optB88-vdW run on tetragonal CsO₂, biaxially strained by -1.2% in the (001) plane finished: mean atomic volume = 22 A^3/atom [experiment: unstrained CsO2 (I4/mmm): volume = 24.55 Å³/atom (diffraction)]
r2SCAN run on Mg₈TiSi₃O₁₆ [Pm] finished: unit-cell parameter a = 4.815 Å, b = 5.982 Å, length of lattice vector c = 10.21 Å, mass per unit volume = 3.291 g/cm³, mean distance to the closest neighbouring atom = 1.784 Å, lattice angle β of the conventional cell = 90.02 degrees
PET-MAD-S 1.6+D3(BJ) (machine-learned potential) run on In4Ga2Se5S [P3m1], +2.4% uniaxial strain along [1-100] finished: E(ε) − E(0) = 3.256 meV per atom, uniaxial stress σ (positive in tension) = 1.587 GPa
PBEsol run on D019 Fe₃Ga, biaxially strained by +1.5% in the (0001) plane (remark: doubtful) finished: E(ε) − E(0) = 5.474 meV per atom
r2SCAN run on D019 MoCo3 [P63/mmc] finished: density of electronic states g(E) within roughly 0.2 eV on either side of the Fermi level = 0.672 states/eV per atom, near-EF spin polarization = 18.83 %, maximum local spin moment = 0.830 Bohr magnetons
revTPSS run on Mg4HgS5 [R-3m] finished: median optical transition energy E_med = 5.901 eV
LDA run on TlSbF₈ [Amm2] (remark: doubtful: it relaxed to a cell whose proportions differ from the given one's by over 8%) finished: mean atomic volume = 13 A^3/atom
r2SCAN run on ZrPtAl [P-62m], under uniaxial strain of -2% in the [1-100] direction finished: E(ε) − E(0) = 2.549 meV per atom, uniaxial stress σ (positive in tension) = -2.103 GPa
HSE06 run on InBi [P42/mnm] finished: mean atomic volume = 41 A^3/atom [experiment: InBi (P4/nmm): volume = 29.88 Å³/atom (diffraction)]
r2SCAN run on CuSiNS [R3m] finished: mass per unit volume = 2.932 g/cm³, mean distance to the closest neighbouring atom = 1.750 Å, unit-cell parameter a = 3.803 Å, length of lattice vector c = 18.68 Å, mean first-shell distance at the Si site = 1.558 Å
PET-OMAD-S (machine-learned potential) run on Ba2Ag2Zn4GaPb [C2], -0.8% uniaxial strain along [010] finished: mean atomic volume = 23 A^3/atom
PBEsol run on Ti₄TaC₅ [I4/m] finished: B0 = 284 GPa
LDA run on MgCoZn4O6 [P3] (remark: doubtful: it includes the strain energy of another functional's geometry) finished: ΔEf = -1.8 eV atom⁻¹
PBEsol run on W₃GaC₂ [P6₃/mmc] (remark: without LO-TO splitting) finished: maximum zone-center phonon frequency (no LO-TO splitting) = 663 cm-1
r2SCAN run on Sc4Mn2Fe2Si3Ge [Pm], -1.5% biaxial strain in the (010) plane finished: net magnetization = 1.0 μB/atom
PBEsol+DMFT run on FePdSe₄ [P2₁/c] finished: largest persistent d-electron local moment in the paramagnet = 0.423 Bohr magnetons, max. d-shell μ_inst = 1.721 Bohr magnetons, m*/m_band = 1.329
PET-OMat-S (machine-learned potential) run on C14 Laves phase TaCo₂, biaxially strained by -1% in the (0001) plane finished: E(ε) − E(0) = 3.409 meV per atom, avg. in-plane stress (+ = tension) = -4.410 GPa
OFR2 run on Zr₅Ge [P-62m] finished: density of electronic states g(E) within roughly 0.2 eV on either side of the Fermi level = 0.956 states/eV per atom
LDA run on Mg2Mn4Se4TeS [Cm] finished: maximum local spin moment = 4.623 Bohr magnetons
r2SCAN+D3(BJ) run on Sr4CuAg3Zn2 [Cm], -1% biaxial strain in the (001) plane (remark: doubtful) finished: density of electronic states g(E) within roughly 0.2 eV on either side of the Fermi level = 0.458 states/eV per atom
SevenNet-0 (machine-learned potential) run on VNiBi [P63/mmc] (remark: not the ground state) finished: B0 = 108 GPa
rVV10 run on TaV₂C₂ [Immm] finished: ΔEf = -0.5 eV atom⁻¹
r2SCAN+D3(BJ) run on C₈H₁₀ [Pbca], biaxially strained by -1.5% in the (100) plane (remark: without LO-TO splitting) finished: maximum zone-center phonon frequency (no LO-TO splitting) = 3426 cm-1
HSEsol run on VBSe [R-3m], using the NbBSe cell parameters finished: density of electronic states g(E) within roughly 0.2 eV on either side of the Fermi level = 0.194 states/eV per atom